Calculated properties

| compound | space group | system | experimental value | functional | V/N [A^3/atom] |
|---|---|---|---|---|---|
| ScGa2In3N6 | C2/m | +1% uniaxial strain along [001] | - | r²SCAN | 11.5 |
| TiSi | Cmmm | - | - | DFT-LDA | 13.8 |
| orthorhombic zinc aluminum selenide | Fmm2 | - | ZnAl2Se4 (I-4): volume 23.58 Å³/atom (diffraction) | PET-OMAD-S (machine-learned potential) | 23.4 |
| WMoS2Se2 | Cm | - | - | r²SCAN+D3(BJ) | 19.1 |
| trigonal Ti2TaMoCo8 | P3m1 | - | - | PET-OMat-S (machine-learned potential) | 12.2 |
| trigonal ScLuO3 | P3m1 | - | - | GGA-PBE | 12.0 |
| gold | - | - | volume 16.88 Å³/atom (293 K, diffraction) | r²SCAN | 17.6 |
| tetragonal RuNi3Si8 | P4/mmm | - | - | MACE-MPA-0 (machine-learned potential) | 13.9 |
| hexagonal sodium peroxide | P-62m | - | volume 12.48 Å³/atom (diffraction) | PBEsol+D3 | 12.0 |
| CSiO4 | F222 | - | - | GGA-PBEsol | 10.6 |
| trigonal platinum dibismuthide | P31m | ε_biax = -2% in the (0001) plane | unstrained PtBi2 (Pa-3): volume 25.08 Å³/atom (diffraction) | PET-MAD-S 1.6 (machine-learned potential) | 26.3 |
| GeSi3 | Pm | -1.5% biaxial strain in the (001) plane | - | MACE-MPA-0 (machine-learned potential) | 20.6 |
| KNbS3 | R3m | - | - | GGA-PBE | 24.2 |
| monoclinic Sc2RuAlO6 | C2/m | pressurized to 12 GPa | - | PET-OMat-S (machine-learned potential) | 10.6 |
| Pb2GeSi5 | Cm | - | - | GGA-PBEsol | 24.4 |
| tetragonal SrHfBi2Sb4 | P4/mmm | pressurized to 2 GPa | - | GGA-PBE | 27.8 |
| orthorhombic SnSrHfTiO6 | Pmm2 | - | - | GGA-PBEsol | 13.2 |
| orthorhombic K6NiBi3Sb2 | Pmmn | - | - | GGA-PBE | 40.1 |
| trigonal Pb3C2Ge | P3m1 | - | - | DFT-LDA | 20.9 |
| orthorhombic ordered Zr0.5Ti0.5C | Pmmn | - | - | optB88-vdW | 11.6 |
| orthorhombic CsFeS2 | Immm | - | volume 28.79 Å³/atom (diffraction) | GGA-PBE | 30.0 |
| orthorhombic NbTaRuCo5 | Pmm2 | pressurized to 2.5 GPa | - | PET-MAD-S 1.6 (machine-learned potential) | 12.1 |
| MnCo3Pt2Pd2 | Pmmm | - | - | MACE-MPA-0 (machine-learned potential) | 13.7 |
| trigonal NbCo2 | P-3m1 | - | NbCo2 (Fd-3m): volume 12.95 Å³/atom (diffraction) | GGA-PBEsol | 12.9 |